Calculated properties

Formula & Symmetry & System & Functional & Remark & Result & measured \\
\hline
Ge2Ga2Se5 & P-3m1 & - & rVV10 & - & density of states within about 0.2 eV of the Fermi energy 0.183 states/eV per atom & - \\
TaIrCo2 & P4/mmm & - & GGA-PBE & - & density of states within about 0.2 eV of the Fermi energy 0.819 states/eV per atom; Fermi velocity averaged over the Fermi surface 2.990 10⁵ m/s; G_VRH 153.1 GPa; Hill-averaged Young's modulus 386.4 GPa; elastic modulus C11 423.4 GPa; elastic modulus C12 231.0 GPa & - \\
CaBe2Ge2-type LaIr2Si2 & - & ε = +2% along [001], all other strain components zero & GGA-PBEsol & doubtful & density of states within about 0.2 eV of the Fermi energy 0.620 states/eV per atom & - \\
TiMnB & Fmmm & - & r²SCAN & - & density of states within about 0.2 eV of the Fermi energy 0.685 states/eV per atom & - \\
SnMnO3 & R-3 & in the CoMnO3 lattice & GGA-PBEsol & - & density of states within about 0.2 eV of the Fermi energy 0.558 states/eV per atom; spin polarization near EF -94.52 %; maximum site-projected spin moment 1.854 Bohr magnetons & - \\
Cu2FeGeS4 & I-42m & - & PBE+rVV10L & - & density of states within about 0.2 eV of the Fermi energy 0.276 states/eV per atom; spin polarization near EF -38.46 %; maximum site-projected spin moment 2.991 Bohr magnetons & ordered moment 3.5 μB (for Fe, give or take 0.3, at 4.2 K, by neutron diffraction, on a powder) \\
CrTi2HfN4 & Pmmm & ε_biax = +2% in the (001) plane, all other strains zero & GGA-PBEsol & - & density of states within about 0.2 eV of the Fermi energy 0.405 states/eV per atom; spin polarization near EF -5.36 %; maximum site-projected spin moment 1.908 Bohr magnetons; total energy per atom referenced to zero strain 15.27 meV/atom; average in-plane stress (tensile positive) 12.36 GPa & - \\
TiWO5 & Amm2 & ε_biax = -1.2% in the (010) plane & GGA-PBE & - & density of states within about 0.2 eV of the Fermi energy 0.078 states/eV per atom; total energy per atom referenced to zero strain 5.817 meV/atom; average in-plane stress (tensile positive) -5.622 GPa & - \\
Zn2CrGe2 & Imm2 & - & GGA-PBEsol & - & density of states within about 0.2 eV of the Fermi energy 0.357 states/eV per atom; spin polarization near EF -26.29 %; maximum site-projected spin moment 1.989 Bohr magnetons & - \\
Sr2TiTaO6 & P4/mmm & +1.5% shear, axes [110] and [001] & GGA-PBEsol & - & density of states within about 0.2 eV of the Fermi energy 0.200 states/eV per atom; total energy per atom referenced to zero strain 0.727 meV/atom; σ_shear 1.257 GPa & - \\
barium iron tantalate & P4/mmm & ε_biax = -1.5% in the (001) plane & GGA-PBE & not the ground state & density of states within about 0.2 eV of the Fermi energy 0.230 states/eV per atom; spin polarization near EF -53.82 %; maximum site-projected spin moment 3.409 Bohr magnetons; average in-plane stress (tensile positive) -4.544 GPa & - \\
molybdenum diboride & P63/mmc & - & r²SCAN+rVV10 & - & density of states within about 0.2 eV of the Fermi energy 0.189 states/eV per atom & - \\
InNbZr2H6 & Amm2 & at 1.5 GPa & rVV10 & - & density of states within about 0.2 eV of the Fermi energy 0.420 states/eV per atom & - \\
NaSb & P4/mmm & on the lattice of NaBi & AM05 & - & density of states within about 0.2 eV of the Fermi energy 0.434 states/eV per atom; Fermi velocity averaged over the Fermi surface 9.247 10⁵ m/s & - \\
NbMoRuCo & Pmmm & ε_biax = -1% in the (100) plane & r²SCAN & - & density of states within about 0.2 eV of the Fermi energy 1.031 states/eV per atom; Fermi velocity averaged over the Fermi surface 4.697 10⁵ m/s & - \\
Si2CGe & R3m & - & GGA-PBEsol & - & density of states within about 0.2 eV of the Fermi energy 0.117 states/eV per atom & - \\
Ti3MoCN3 & Amm2 & ε_biax = -3% in the (001) plane & DFT-LDA & - & density of states within about 0.2 eV of the Fermi energy 0.308 states/eV per atom & - \\
Ag6ZnSi & Pmm2 & ε_biax = +1.5% in the (001) plane & WC & - & density of states within about 0.2 eV of the Fermi energy 0.240 states/eV per atom; total energy per atom referenced to zero strain 3.809 meV/atom; average in-plane stress (tensile positive) 2.405 GPa & - \\
Ti9Nb & P-6m2 & under uniaxial strain of -1.5% in the [0001] direction & r²SCAN & - & density of states within about 0.2 eV of the Fermi energy 1.087 states/eV per atom; total energy per atom referenced to zero strain 2.520 meV/atom; uniaxial stress σ (positive in tension) -2.636 GPa & - \\
ordered MoSe0.5Te1.5 & - & isolated sheet, under an in-plane biaxial strain of +0.75% & rSCAN & - & density of states within about 0.2 eV of the Fermi energy 0.279 states/eV per atom & - \\
SrCaNi4As4 & C2/m & under uniaxial strain of +1% in the [100] direction & GGA-PBEsol & - & density of states within about 0.2 eV of the Fermi energy 0.521 states/eV per atom; total energy per atom referenced to zero strain 0.542 meV/atom; uniaxial stress σ (positive in tension) 0.992 GPa & - \\
CdGePBi & R3m & - & GGA-PBEsol & doubtful & density of states within about 0.2 eV of the Fermi energy 0.314 states/eV per atom & - \\
AgAu2In & F-43m & on the lattice of AgCu2In & WC & - & density of states within about 0.2 eV of the Fermi energy 0.225 states/eV per atom; Fermi velocity averaged over the Fermi surface 14.99 10⁵ m/s & - \\
RuBC & P-6m2 & - & GGA-PBE & - & density of states within about 0.2 eV of the Fermi energy 0.731 states/eV per atom; Fermi velocity averaged over the Fermi surface 3.896 10⁵ m/s; spin polarization near EF -6.36 %; maximum site-projected spin moment 0.847 Bohr magnetons & - \\